1. GeSi2O6 (C222), -1.6% biaxial strain in the (010) plane: DFT (PBEsol) (remark: doubtful) harmonic average of the effective mass of holes over crystal directions 2.982 m_0
2. titanium tantalum oxide (TiTaO4) (I-4m2), +2% uniaxial strain along [100]: MACE-MPA-0 (machine-learned potential) atomic volume 13 Å³/atom
3. thorium (Im-3m): SevenNet-l3i5 (machine-learned potential) atomic volume 32 Å³/atom; vs experiment: volume 34.71 Å³/atom (diffraction)
4. NbMoSe2Te2 (Pm): PBE+D3(BJ) average DOS within approximately ±0.4 eV of the Fermi level 0.428 states/eV per atom
5. lead zirconium tin oxide (Pb2ZrSnO6) (R3m): MACE-MPA-0+D3(BJ) (machine-learned potential) atomic volume 14 Å³/atom
6. lithium manganese oxide (Li3MnO3) (P42/mnm): PBE+U length of lattice vector a 9.108 Å, lattice constant c 3.505 Å
7. strontium ruthenium niobium oxide (Sr2RuNbO6) (P4/mmm): MACE-MPA-0 (machine-learned potential) elastic tensor component C44 55.48 GPa, νH 0.315, polycrystalline longitudinal elastic wave velocity vl 6.425 km s⁻¹, S-wave velocity of the polycrystalline material 3.339 km s⁻¹, Debye characteristic temperature from elastic data 469.2 K
8. ordered In0.25Al0.75N (P3m1), at 4 GPa: DFT (PBE) calculated band gap Eg 1.5 eV
9. Cd3Ga2O6 (R3m), +3% uniaxial strain along [11-20]: DFT (PBEsol) strain averaged over the two transverse directions -1.284 %
10. MoVS3Se (P3m1): PBE+D3(BJ) average DOS within approximately ±0.2 eV of the Fermi level 0.237 states/eV per atom, spin polarization P close to the Fermi level -30.48 %, max. atomic spin moment ms 0.726 μ_B
11. STO (P4mm): rev-vdW-DF2 electron effective mass m* 0.58 m_0; vs experiment: SrTiO3 (Pm-3m): electron mass 1.8 mₑ (roughly, a density-of-states mass, at light doping, below 9 K, from the electronic specific heat, on Nb-doped single crystals)
12. potassium lanthanum oxide (KLaO2) (R-3m): r2SCAN meta-GGA (remark: without LO-TO splitting) highest Γ-point phonon frequency 420 cm^-1